trigonal MnPbBa2O6 (space group P-3m1), parallel magnetic moments by SCAN0 -> max. atomic spin moment ms 2.959 μ_B
alpha-NiMoO4 (space group C2/m), +0.8% biaxial strain in the (100) plane by r2SCAN+rVV10 -> max. atomic spin moment ms 1.658 μ_B, strain energy 1.069 meV/atom, mean biaxial stress (tension positive) 1.795 GPa [measured: unstrained NiMoO4 (C2/m): ordered moment 1.45 μB (for Ni, 1.5 K, neutron powder diffraction)]